First-principles data

compound	space group	case	method	remark	theoretical energy band gap [eV]	experimental value
ZrS2	P21/c	-0.75% uniaxial strain along [001]	DFT (PBEsol)	-	0.49	ZrS2 (P-3m1): band gap 1.68 eV (n-type)
MoTe2	P21/m	+1% biaxial strain in the (001) plane	DFT-LDA	-	0.00	MoTe2 (1T', P21/m): optical gap 0.06 eV (monolayer, mechanically exfoliated, approximate, FTIR absorption)
AgFe2LiO6	R32	-	SCAN	-	0.00	-
SiC	P3m1	+3% uniaxial strain along [0001], other dimensions held	HSE06@PBE	-	2.59	unstrained SiC (4H, P63mc): band gap 3.26 eV (below 5 K)
Pb3RbCs2I9	P-3m1	-	r2SCAN meta-GGA	-	1.71	-
NaSbBr2Cl2	Pm	-	r2SCAN+D4	-	2.05	-
AlGaInP3	P3m1	-1.5% uniaxial strain along [1-100]	GW (G0W0@PBE)	-	1.62	-
Hf2V2Si3Ge	Pm	on the lattice of Ti2V2Si3Ge	r2SCAN+rVV10	-	0.00	-
ZrSiO4	P321	on the lattice of GeSiO4	revTPSS	-	4.91	unstrained ZrSiO4 (I41/amd): band gap 7.1 eV (estimate from synchrotron-excited luminescence spectra)
BiSbTe3	R3m	at 2 GPa	DFT (PBEsol)	-	0.00	-
Zn3CdS4	P3m1	-	TASK	-	3.05	Cd0.25Zn0.75S (alloy, P63mc): band gap 3.2 eV (film, optical absorption)
B2 ScIr	Pm-3m	-	HSEsol	-	0.00	-
SnPbPCl	R3m	-	revTPSS	-	0.00	-
Al3Ga3P5As	Pmm2	+0.5% uniaxial strain along [100]	HSE06@PBE	-	2.14	-
wurtzite InN	-	-	HSE06 hybrid DFT	-	0.72	band gap 0.7 eV (wurtzite, 298 K, approximate)
ZrHfN2F2	P-4m2	+3% uniaxial strain along [110]	GW (G0W0@PBE)	-	4.45	-
Al2PAs	R3m	-	GW (G0W0@LDA)	-	1.94	-
ceria (CeO2)	Fm-3m	+4.5% shear strain between [110] and [001]	PBE0	-	4.22	unstrained CeO2 (fluorite, Fm-3m): band gap 3.2 eV (single crystal, UV-visible absorption)
FeGeSi	Cmmm	-	optB86b-vdW	-	0.00	-
KCrAs	P4/nmm	-	DFT-LDA	-	0.00	-
KCsGe2Br6	Pm	-2% uniaxial strain along [100]	HSE06@PBE	-	3.89	-
GaBP2	P3m1	-0.5% biaxial strain in the (0001) plane	GW (G0W0@PBEsol)	-	0.92	-
orthorhombic CaCl2	Pnnm	-	GW (G0W0@LDA)	-	8.35	band gap 10.5 eV (single crystal, XPS and quantum yield)
Sn2ZrHfO8	I-4	-	DFT (PBEsol)	-	3.10	-
W2Nb2Se5Te3	P3m1	-	LDA+SOC	-	0.00	-
α-cristobalite-like CO2	-	-	HSE06@PBE	-	9.03	-
In3Ni2	P-3m1	+0.5% biaxial strain in the (11-20) plane	optB86b-vdW	-	0.00	-
SnGe2N4	Imma	-	DFT (PBE)	-	0.79	-
hexagonal GeSb4Te7	P-3m1	+2.4% biaxial strain in the (0001) plane	LDA (VWN)	doubtful: the gap is so narrow that the bands may be crossed or inverted	0.05	GeSb4Te7 (amorphous): optical gap 0.5 eV (film, optical transmission)
Al3PAs2	I-4m2	on the lattice of Ga3PAs2	DFT-LDA	-	1.41	-
BaSrZr2O6	R3m	+1.5% biaxial strain in the (0001) plane	HSE06@PBE	-	5.01	-
α-SnO	P4/nmm	+1.5% biaxial strain in the (001) plane, other dimensions held	optB88-vdW	-	0.91	unstrained SnO (P4/nmm): band gap 0.7 eV